Simulation summary

According to PET-MAD-S 1.6 (machine-learned potential), CuZnAs in F-43m (-2% biaxial strain in the (001) plane) has a cell volume per atom of 16 Å3/atom. At the GFN1-xTB (tight binding) level, Mo3WS8 in Pmm2 (-0.8% biaxial strain in the (010) plane) (remark: doubtful: it relaxed to a cell whose proportions differ from the given one's by over 8%) shows a cell volume per atom of 17 Å3/atom. According to PBEsol, β-PbO2 in P42/mnm has a cell volume per atom of 14 Å3/atom. Experiment gives PbO2 (P42/mnm) a volume of 13.88 Å³/atom (diffraction). According to MACE-MPA-0 (machine-learned potential), trigonal Hf1 O6 Si1 Zr1 in P3m1, trigonal has a cell volume per atom of 10 Å3/atom. According to PET-OMat-S (machine-learned potential), KFeTe2 in C2/c has a cell volume per atom of 33 Å3/atom. According to PET-OMAD-S+D3(BJ) (machine-learned potential), rhombohedral ordered Mg0.4Hg0.6Se0.2Te0.8 in R3m, rhombohedral has a cell volume per atom of 32 Å3/atom. According to rigid-ion Morse (force field), orthorhombic Ba4 O10 Ti3 in Cmce, orthorhombic (remark: doubtful) has a cell volume per atom of 14 Å3/atom. According to PBE+D3, hexagonal rubidium graphite (RbC8) in P6/mmm, hexagonal ((0001)-plane biaxial strain: +2%) has a cell volume per atom of 14 Å3/atom. At the PBE level, monoclinic Cd1 Cu2 Hf1 O4 in C2/m, monoclinic ((001)-plane biaxial strain: +3%) shows a cell volume per atom of 15 Å3/atom. At the optB88-vdW level, monoclinic As3 Ga1 In5 Sb3 in Cm, monoclinic shows a cell volume per atom of 32 Å3/atom. According to SevenNet-0 (machine-learned potential), Ni8SiGe7 in Pm (+1.6% biaxial strain in the (001) plane) has a cell volume per atom of 13 Å3/atom. According to PBE, monoclinic Fe1 Mn3 Te4 in C2/m, monoclinic has a cell volume per atom of 22 Å3/atom. At the PBE+D3(BJ) level, orthorhombic Cl2 Cu2 P2 Sn1 in Fmm2, orthorhombic (under uniaxial strain of -1.2% in the [001] direction) shows a cell volume per atom of 20 Å3/atom. According to PBEsol, monoclinic Hf1 Mo3 N4 in C2/m, monoclinic (under uniaxial strain of +2.4% in the [100] direction) has a cell volume per atom of 10 Å3/atom. At the PBE level, orthorhombic ordered CsSnBr1.5I1.5 in Pmmm, orthorhombic ((001)-plane biaxial strain: -1.5%) shows a cell volume per atom of 45 Å3/atom. According to MACE-MPA-0 (machine-learned potential), tetragonal potassium tetrafluoropalladate(II) (K2PdF4) in I4/mmm, tetragonal has a cell volume per atom of 18 Å3/atom.